Computed values

Crystal; Space group; Case; Method; Remark; Result; experiment
UMn2Ge2; I4/mmm, tetragonal; -; PBEsol+SOC; -; "largest single-site spin moment (m_max) 1.878 Bohr magnetons; highest atom-resolved orbital moment m_L in absolute value 2.210 Bohr magnetons"; -
Co2Pt; Cmcm; spins parallel; mBEEF; -; largest single-site spin moment (m_max) 2.008 Bohr magnetons; -
Ce2Ag2O2TeS; Imma, orthorhombic; -; r2SCAN; -; largest single-site spin moment (m_max) 0.942 Bohr magnetons; -
tetragonal copper nitroprusside (FeCuC5N6O); -; (110) in-plane biaxial strain of +1.6%, no out-of-plane cell relaxation; PBEsol; -; "largest single-site spin moment (m_max) 0.633 Bohr magnetons; strain energy 2.538 meV per atom; direction-averaged in-plane stress σ_ip (positive for tension) 1.485 GPa"; -
BiVCl6; R-3, rhombohedral; -; HSE06; -; largest single-site spin moment (m_max) 1.878 Bohr magnetons; -
CuMn2Co3O8; R-3m; -; r2SCAN; -; largest single-site spin moment (m_max) 4.270 Bohr magnetons; -
V2MoSe6; P-6m2, hexagonal; uniaxial strain ε = +2% along [11-20]; rev-vdW-DF2; -; "largest single-site spin moment (m_max) 0.841 Bohr magnetons; strain energy 3.298 meV per atom; σ_uniaxial (tensile > 0) 2.542 GPa"; -
CrHfF6; I4/mmm, tetragonal; spins antiparallel between neighbouring (001) planes; HSE06; -; largest single-site spin moment (m_max) 3.760 Bohr magnetons; -
Tl2NiSnTe4; I-42m, tetragonal; -; HSE06; -; largest single-site spin moment (m_max) 1.380 Bohr magnetons; -
trirutile Ta2VO6; -; -; HSE06; not the ground state; largest single-site spin moment (m_max) 2.541 Bohr magnetons; -
ReMo2Se4Te2; P3m1, trigonal; -; TASK; doubtful; largest single-site spin moment (m_max) 1.053 Bohr magnetons; -
MoRuIrO6; P-3m1, trigonal; under 4 GPa; HSE06; -; largest single-site spin moment (m_max) 1.808 Bohr magnetons; -
double perovskite LiLa2RuO6; -; -; r²SCAN+rVV10; -; "largest single-site spin moment (m_max) 2.013 Bohr magnetons; median of the optical transition energies 6.660 eV"; ordered moment = 2.2 μB (powder, for Ru, neutron diffraction)
Sr3NiN2O; P4/mmm, tetragonal; (001) in-plane biaxial strain of +1.5%; PBEsol; -; "largest single-site spin moment (m_max) 0.933 Bohr magnetons; strain energy 3.847 meV per atom; direction-averaged in-plane stress σ_ip (positive for tension) 2.371 GPa"; -
W2VSe4Te2; P3m1; -; r²SCAN+D3(BJ); -; largest single-site spin moment (m_max) 1.160 Bohr magnetons; -
Mg6RuS6O2; I4/mmm, tetragonal; -; rVV10; -; largest single-site spin moment (m_max) 1.462 Bohr magnetons; -